DFT results

Compound  Symmetry  Case  Method  Cell volume per atom [Å3/atom]  measured
CdGa2SnAs4  I-4, tetragonal  -  r²SCAN  25.4  -
Sr8Ta15AsO48  P1  -  r2SCANh  13.0  -
Cs2CuAuBr6  I4/mmm, tetragonal  -  r2SCAN+rVV10  31.4  -
K2Sr3Br8  C2/m, monoclinic  -  r²SCAN  41.0  -
CaNiVO(PO4)2  Pnma, orthorhombic  -  r2SCAN+U  11.8  volume = 11.89 Å³/atom (diffraction)
Mg5TeSe4  I-4m2, tetragonal  -  r²SCAN  27.7  -
Sc16IrC8  P-3m1  -  r²SCAN  18.0  -
Cr2GeO6  P4_2/mnm, tetragonal  -  r²SCAN  9.4  -
TiMoN2  P-6m2, hexagonal  -  HSE  9.5  -
In17ZrSe27  P1, triclinic  -  r2SCAN+rVV10  26.0  -
Ta4Ga2N  Pbam  -  r²SCAN  15.4  -
Sn4(CO3)Br6·H2O  P2_1/m, monoclinic  -  r2SCAN+rVV10  21.1  -
Er2SbI2  P-3m1  -  r2SCAN+D4  33.9  -
GeAs2Te4  R3m  -  r2SCAN+rVV10  27.8  -
MoTeSe  P-3m1, trigonal  -  rev-vdW-DF2  22.9  -
LiNi3Ga4  Im-3m, cubic  -  r²SCAN  12.1  -
LuSnF7  P21/c  -  r²SCAN  14.1  -
Mg32Pt16AlSn15  Fmm2  -  MS2  19.4  -
SrBi3Fe3TiO12  P1, triclinic  -  r2SCAN+U  12.4  -
KZn4Sb3O12  R3, rhombohedral  -  r²SCAN  12.5  volume = 12.44 Å³/atom (293 K, diffraction)
Sc2GeTe  R3m, rhombohedral  non-spin-polarized  r²SCAN  23.6  -
Mg8Cd7SnTe8Se8  P1, triclinic  -  HSEsol  30.3  -
MgNi2F6  P4_2/mnm, tetragonal  -  r²SCAN  11.0  -
Zn2AuAlS4  I-42m  -  GGA-PBEsol  19.8  -